Calculated properties

## MnNiP₂S₆ (space group C2, #5)
DFT (LDA) results
remark: doubtful: it includes the strain energy of another functional's geometry
enthalpy of formation: -0.35 eV atom⁻¹

## Sn2STe (space group Cm), -3% uniaxial strain along [100]
PW91 results
theoretical energy band gap: 0.00 eV

## Ru₃Ni₂ (space group P-3m1, #164)
LDA (VWN) results
density of states N(E) averaged over approximately E_F ± 0.2 eV: 1.277 states/eV per atom

## YFe3 (space group R-3m), -0.8% biaxial strain in the (0001) plane
DFT-PBE results
total magnetic moment per atom: 1.35 μB per atom
measured: unstrained YFe3 (R-3m): saturation moment per atom 1.33 μB (2 K, SQUID magnetometry)

## Ni3Cu3Sn2 (space group R-3m)
DFT-PBEsol results
density of states N(E) averaged over approximately E_F ± 0.2 eV: 0.456 states/eV per atom

## NbWSi₄ (space group C2/m, #12), ε_biax = +0.75% in the (100) plane
DFT-PBE results
V/N: 14.4 Å³ per atom

## WMoN₂ (space group P3m1, #156)
DFT-PBE results
cell length a: 2.858 Å
unit-cell edge length c: 11.51 Å
density: 12.55 g/cc
⟨d_NN⟩: 2.163 Å
shortest W–X distance (X in the first shell): 2.136 Å
first-shell W bond distance (max.): 2.255 Å

## InGaO₃ (space group R3c, #161)
DFT (LDA) results
V/N: 10.7 Å³ per atom
measured: InGaO3 (P63/mmc): volume 11.42 Å³/atom (diffraction)

## SrCaTi₂O₆ (space group Cmmm, #65)
DFT-PBE results
V/N: 11.9 Å³ per atom

## umangite (Cu₃Se₂), ε_biax = -1% in the (001) plane
DFT-PBE results
density of states N(E) averaged over approximately E_F ± 0.2 eV: 0.844 states/eV per atom
ΔE vs. the undeformed cell: 0.736 meV atom⁻¹
mean biaxial stress (tension positive): -0.696 GPa

## Al₈P₇Sb (space group Cm, #8)
WC results
remark: doubtful
electron band mass: 0.33 m_0

## C54 titanium disilicide (space group Fddd, #70), -1.5% axial strain in the [100] direction
DFT-r2SCAN results
theoretical energy band gap: 0.00 eV
measured: unstrained TiSi2 (Fddd): band gap 0 eV (a metal, no gap)

## TiMoSSe3 (space group P3m1)
DFT-PBEsol results
theoretical energy band gap: 0.00 eV

## W₂Mo₂SeTe₇ (space group Pm, #6), ε_biax = -2% in the (001) plane
PBE+D3(BJ) results
cell length a: 6.157 Å
unit cell dimension b: 3.383 Å
unit-cell edge length c: 13.79 Å
density: 8.887 g/cc
⟨d_NN⟩: 2.685 Å
shortest W–X distance (X in the first shell): 2.535 Å

## Ti₃GeO₈ (space group Cm, #8)
MACE-MPA-0+D3(BJ) (machine-learned potential) results
V/N: 11.8 Å³ per atom

## WMoS₄ (space group P-6m2, #187)
PBE+D3(BJ) results
minimum optical phonon frequency ω_min at the Γ point (imaginary modes negative): 32.77 1/cm
orientationally averaged electronic relative permittivity ε_r,∞: 12.17

## CuScW2O8 (space group P2)
LAK results
theoretical minimum direct band gap: 1.071 eV

## cubic SrF2 (space group Fm-3m)
PBEsol+D3(BJ) results
V/N: 15.5 Å³ per atom
measured: volume 15.54 Å³/atom (diffraction)

## PbZnI4 (space group P3m1)
PBE+D3(BJ) results
electron band mass: 0.46 m_0

## KLaTi₂O₆ (space group Amm2, #38), [001] axis strained by +2%, remaining dimensions unchanged
DFT-PBE results
⟨d_NN⟩: 2.056 Å
shortest Ti–X distance (X in the first shell): 1.876 Å
first-shell Ti bond distance (max.): 2.150 Å

## 1T-titanium diselenide (space group P-3m1, #164), under an applied pressure of 6 GPa
optB88-vdW results
V/N: 20.0 Å³ per atom
measured: TiSe2 (P-3m1) at ambient pressure: volume 21.80 Å³/atom (diffraction)

## NbZrO₄ (space group P-4m2, #115), ε_biax = +2.4% in the (001) plane
DFT-PBE results
V/N: 11.6 Å³ per atom

## cubic hafnium oxide
GW (G0W0 from PBEsol) results
theoretical energy band gap: 5.37 eV
measured: HfO2 (phase not stated): band gap 5.8 eV (approximate value)

## LiCuMn₂O₄ (space group P-1, #2), ε_biax = -1.2% in the (001) plane
DFT-PBE results
highest spin magnetic moment among all atomic sites: 3.643 μB
ΔE vs. the undeformed cell: 2.467 meV atom⁻¹
mean biaxial stress (tension positive): -2.428 GPa